D019 Fe3Ge [P6_3/mmc] by r2SCAN meta-GGA => net magnetic moment 1.90 μB/atom; vs observed: net moment 1.5 μB/atom (by magnetisation measurements)
orthorhombic ScTa2Ru(100) surface [Immm], 9.5 Å thick film by GGA-PBEsol => work function 3.62 eV
ScCu2Si [Cmcm], (001) surface, 9.5 Å film by HISS (remark: doubtful) => work function 3.91 eV
Zr2PdNi3In2 [P-4m2], neutral Zr-on-In antisite, 32-atom cell by GGA-PBEsol => density of states within about 0.4 eV of the Fermi level 0.679 states/eV per atom
ZrTi3V2Si6 [Pm], neutral Si vacancy (next to 4 Si and 8 Ti), 24-atom cell by HSE06 hybrid DFT => density of states within about 0.4 eV of the Fermi level 0.489 states/eV per atom
orthorhombic H2MnOCl2(100) surface [Pnma], 8.9 Å thick film by PBEsol+U (remark: doubtful: it includes the strain energy of another functional's geometry) => surface energy 0.30 J/m2
triclinic Ta8Nb2C5 [P-1], substitutional Hf on the Ta site (site 1 of 4), substitution level 1/16 by HSE06 hybrid DFT => density of states within about 0.4 eV of the Fermi level 0.192 states/eV per atom
monoclinic NbW3S8 [Pm], free-standing 2D crystal, 2-layer slab by r²SCAN+D3(BJ) => work function 5.93 eV
Hf3MnIr2 [P4/mmm], (110) surface, 6.9 Å film by HSE03 => calculated band gap 0.00 eV
monoclinic IrPt3Ge4 [Pm], neutral Ir-on-Pt antisite defect (site 2 of 3), supercell size: 32 atoms by r2SCAN meta-GGA => mean outward shift of the defect site's first shell of neighbours -0.020 Å, largest shift of a host atom 0.065 Å
rhombohedral HfWTi2C4 [R-3m] by r²SCAN-L => density of states within about 0.4 eV of the Fermi level 0.274 states/eV per atom
cubic nickel aluminum oxide (NiAl2O4) [Fd-3m] by AM05 => density of states within about 0.4 eV of the Fermi level 0.446 states/eV per atom, spin polarisation near the Fermi level -99.91 %, largest spin moment on one atom 1.496 μB
hexagonal RbSnBi [P6_3mc], substitutional Al on the Sn site, substitution level 1/8 by r2SCAN meta-GGA => substitution energy 0.76 eV
LaVO4 [I41/a], (001) surface, 14.8 Å film by HISS (remark: doubtful: it includes the strain energy of another functional's geometry) => surface energy 0.69 J/m2
rhombohedral Al5PAsSb3(11-20) surface [R3m], 4.2 Å thick film by r2SCAN meta-GGA => surface energy 0.53 J/m2
rhombohedral Na2Sc2Ti3SnO12 [R3] by r2SCAN meta-GGA => energy of mixing from NaScTi2O6 and NaScSn2O6 in the R3 structure 17.43 meV/atom